| formula | space group | system | experimental value | method | result |
|---|---|---|---|---|---|
| monoclinic Mn₂O₈V₃ | C2/m | - | - | DFT-r2SCAN | unit-cell parameter a 10.53 angstrom; lattice constant b 5.815 angstrom; lattice parameter c 4.835 angstrom |
| HP2-S₂Si | P2₁/c | C atom occupying a S lattice site (site 3 of 6), 1/24 substitution | - | DFT-HSE06 | unit-cell parameter a 7.451 angstrom; lattice constant b 7.529 angstrom; lattice parameter c 15.21 angstrom; average distance from the dopant site to its 2 nearest neighbors 1.837 angstrom; volume change per atom -0.281 % |
| EuMoO4 | C2/c | F substituting for O, 1 in 16 | - | DFT-PBEsol | unit-cell parameter a 7.697 angstrom; lattice constant b 11.38 angstrom; lattice parameter c 5.415 angstrom; average distance from the impurity site to its closest neighbour 2.069 angstrom; volume change per atom -1.653 % |
| orthorhombic GeHfNi | Pnma | - | a = 6.5, b = 3.81, c = 7.29 Å (quoted from experiment, on the paper's own axes) | DFT-r2SCAN | unit-cell parameter a 6.490 angstrom; lattice constant b 3.848 angstrom; lattice parameter c 7.270 angstrom; density 11.33 g cm⁻³; mean nearest-neighbour distance 2.505 angstrom; closest atom–atom distance 2.398 angstrom |